{"formula": "α-NiMoO4", "sg": "C2/m", "experimental value": "ordered moment = 1.45 μB (for Ni, 1.5 K, neutron powder diffraction)", "xc": "LDA", "maximum local spin moment [μB]": 1.509}
{"formula": "tetragonal Ag2Cu", "sg": "P4/nmm", "xc": "r2SCAN", "DOS near EF (about ±0.2 eV) [states/eV per atom]": 0.268}
{"formula": "stannite-type Cu2ZnSiTe4", "case": "Fe_Cu, substituted fraction x = 1/8", "experimental value": "undoped Cu2ZnSiTe4 (stannite, I-42m): band gap = 1.47 eV (300 K, direct)", "xc": "HSE12", "calculated largest gap near EF [eV]": 1.200, "calculated electronic gap between occupied and empty levels [eV]": 1.200, "total spin magnetic moment of the cell [μB]": 3, "maximum local spin moment [μB]": 2.867}
{"formula": "epsilon-InSe", "sg": "P-6m2", "case": "Au_In (site 2 of 2), substituted fraction x = 1/16", "experimental value": "undoped InSe (P-6m2): band gap = 1.31 eV (4 K, near-band-edge photoluminescence peak)", "xc": "HSE06", "calculated largest gap near EF [eV]": 0.484, "calculated electronic gap between occupied and empty levels [eV]": 0.426}
{"formula": "(010)-oriented monoclinic Cs2PbSn2Te4 surface", "sg": "C2/m", "case": "film 8.8 angstroms in thickness", "xc": "PBEsol", "specific surface energy [J m⁻²]": 0.3}
{"formula": "(11-20)-oriented rhombohedral HgSnBi2 surface", "sg": "R-3m", "case": "film 6.6 angstroms in thickness", "xc": "r²SCAN+rVV10", "remark": "doubtful", "DOS near EF (about ±0.2 eV) [states/eV per atom]": 0.428}
{"formula": "(110)-oriented monoclinic Nb5V surface", "sg": "C2/m", "case": "film 12.2 angstroms in thickness", "xc": "r2SCAN", "specific surface energy [J m⁻²]": 2.5}
{"formula": "monoclinic PdF5", "sg": "C2/c", "case": "H_i⁰, 36-site supercell", "xc": "r²SCAN+rVV10", "DOS near EF (about ±0.4 eV) [states/eV per atom]": 0.732}
{"formula": "hexagonal Mn2Ni3Si", "sg": "P6_3/mmc", "xc": "HISS", "DOS near EF (about ±0.4 eV) [states/eV per atom]": 0.285, "DOS spin polarization near EF [%]": 6.90, "maximum local spin moment [μB]": 4.236}
{"formula": "(110)-oriented cubic LaYInGa surface", "sg": "F-43m", "case": "film 10.5 angstroms in thickness", "xc": "PBEsol", "vacuum work function [eV]": 3.2}
{"formula": "(010)-oriented orthorhombic TaW3 surface", "sg": "Immm", "case": "film 6.7 angstroms in thickness", "xc": "PBEsol", "remark": "doubtful", "DOS near EF (about ±0.2 eV) [states/eV per atom]": 0.916}
{"formula": "triclinic Li2AgMnCl6", "sg": "P1", "case": "Va_Cl⁰ (site 3 of 6), 30-site supercell", "xc": "PBEsol+DMFT", "largest persistent d-electron local moment in the paramagnet [μB]": 4.829, "largest instantaneous d-shell magnetic moment [μB]": 4.846}
{"formula": "rhombohedral BiFeO3", "sg": "R3c", "case": "K_Bi, substituted fraction x = 1/8", "xc": "MS0", "substitutional energy [eV]": -0.4}
{"formula": "Sn3PtS8", "sg": "R-3m", "xc": "r²SCAN+D3(BJ)", "conduction-band effective mass [m_0]": 0.46}
{"formula": "Ca2CuFeO3S", "case": "(100) surface slab, thickness ≈ 8 Å, Al substituted for the outermost Fe", "xc": "optPBE-vdW", "DOS near EF (about ±0.2 eV) [states/eV per atom]": 0.189, "DOS spin polarization near EF [%]": -54.77, "maximum local spin moment [μB]": 2.995}
{"formula": "Ba2SnBi2", "sg": "P4/mbm", "case": "neutral Ba vacancy, 30-atom cell", "xc": "r2SCAN", "DOS near EF (about ±0.4 eV) [states/eV per atom]": 0.427}
{"formula": "tetragonal ordered CuIn1.5Ga0.5", "sg": "P-4m2", "case": "O_i⁰, 24-site supercell", "xc": "HSE06", "DOS near EF (about ±0.4 eV) [states/eV per atom]": 0.275}
{"formula": "TaTi2O6", "sg": "P42/mnm", "case": "(001) surface, 13.4 Å film", "xc": "r²SCAN+D3(BJ)-ATM", "specific surface energy [J m⁻²]": 1.5}
{"formula": "Bi2O2BrI", "case": "I_Br⁰ in a sheet, 24-site supercell, all Δμ = 0 relative to the elemental phases", "xc": "MACE-MPA-0 (machine-learned potential)", "ΔEf [eV]": 0.5}
{"formula": "monoclinic IrInO4", "sg": "P2/c", "case": "Va_In⁰, 24-site supercell, all Δμ = 0 relative to the elemental phases", "xc": "vdW-DF2", "remark": "doubtful: it includes the strain energy of another functional's geometry", "ΔEf [eV]": 4.4}
{"formula": "Sc2NiIn", "sg": "P4/mmm", "case": "neutral C interstitial, 32-atom cell", "xc": "r2SCAN", "maximum change in position of a host atom [angstrom]": 0.289}
{"formula": "(100)-oriented triclinic Ba2Sr2Ca3 surface", "sg": "P-1", "case": "film 7.7 angstroms in thickness", "xc": "HSE06", "calculated E_gap [eV]": 0.0}
{"formula": "(110)-oriented monoclinic Y8Zn2In surface", "sg": "C2/m", "case": "film 9.6 angstroms in thickness", "xc": "r2SCAN", "vacuum work function [eV]": 2.9}
{"formula": "Hf3Ta2S2Se8", "sg": "Cm", "xc": "r²SCAN+D3(BJ)", "DOS near EF (about ±0.4 eV) [states/eV per atom]": 0.282}
{"formula": "CaC2-type YC2", "case": "W_Y, substituted fraction x = 1/16", "xc": "WC", "remark": "doubtful: it includes the strain energy of another functional's geometry", "substitutional energy [eV]": 4.2}
{"formula": "galena (PbS)", "sg": "Fm-3m", "case": "Ir_Pb, Ir doping level: 6.25%", "xc": "SCAN+rVV10", "remark": "doubtful", "total spin magnetic moment of the cell [μB]": 1, "maximum local spin moment [μB]": 0.230}
{"formula": "Hf2SiGeO8", "sg": "I-4m2", "xc": "LDA", "remark": "doubtful: it includes the strain energy of another functional's geometry", "ΔH_mix relative to HfSiO4 (I41/amd) and HfGeO4 (I41/amd) [meV/atom]": 7.138}
{"formula": "IrCoNiAl3", "sg": "P3m1", "case": "Ag substituting for Ni, 1 in 6", "xc": "r2SCAN", "DOS near EF (about ±0.4 eV) [states/eV per atom]": 0.258, "DOS spin polarization near EF [%]": 23.74, "total spin magnetic moment of the cell [μB]": 9.111, "maximum local spin moment [μB]": 1.262}
{"formula": "(10-10)-oriented rhombohedral IrAlF6 surface", "sg": "R-3", "case": "film 7.1 angstroms in thickness", "xc": "HISS", "calculated E_gap [eV]": 3.4}
{"formula": "Na2Li2SrP2", "sg": "R-3m", "xc": "HSE12s", "remark": "doubtful", "mh* (harmonic average over directions) [m_0]": 0.450}
{"formula": "(100)-oriented orthorhombic CdHg2Se2Te surface", "sg": "Cmc2_1", "case": "film 13.2 angstroms in thickness", "xc": "PBEsol", "calculated direct band gap [eV]": 0.667}
{"formula": "Ba2OHI", "case": "(100) film, about 12 Å thick (on the ordered crystal's own axes), with Sr for the outermost Ba", "xc": "PBEsol", "electron affinity [eV]": 1.6}